Simulation summary

SnSiO4 [Cmmm], -1% uniaxial strain along [001] by HSE06+BSE => n at 589 nm including e–h interaction 1.943
Ba3Zn2 [#164] by WC => atomic volume 33.0 Å^3/atom
Nb2S5 [#11] by r²SCAN+D3(BJ) (remark: doubtful) => conduction-band effective mass 0.47 m_0
beta-PbO [#57], (100) in-plane biaxial strain of +1%, no out-of-plane cell relaxation by HSE12 => calculated minimum vertical band gap 3.598 eV [lab value: unstrained PbO (P4/nmm): smallest direct gap = 2.84 eV (300 K, optical absorption)]